Computed values

According to HSE, a 2D form of BrCrS (-2.4% uniaxial strain in its plane, at right angles to a shortest lattice vector) has an ionization energy of 6.96 eV.

At the GGA-PBE level, Sn3Ge3As8 in R3 (-3% uniaxial strain along [0001]) shows a computed band gap of 0.00 eV.

According to DFT-LDA, NiAs-type NiSe (at 2.5 GPa) has an electronic density of states near the Fermi level (within about 0.2 eV) of 0.593 states/eV per atom and a mean magnitude of the group velocity on the Fermi surface of 4.393 10⁵ m/s.

According to PBE+U, Ag₇KMn₂O₆ in C2/m has a magnetic moment per atom of 0.49 μB/atom.

In the lab, GeN2Zn (Pna21) shows a volume of 11.40 Å³/atom (diffraction). At the GGA-PBEsol level, GeN₂Zn in R3̄m shows a cell volume per atom of 9.5 Å³ per atom.

At the PBE+U level, MnO₆Rb₂Se₂ in R3̄m shows a magnetic moment per atom of 0.00 μB/atom.

At the PBE+D3(BJ) level, W4S5Te3 in P3m1 (+2% uniaxial strain along [1-100], other dimensions held) shows a computed band gap of 0.00 eV.

At the PBE+U level, O₁₄P₄V₂Zn in P1̄ shows a computed band gap of 1.19 eV.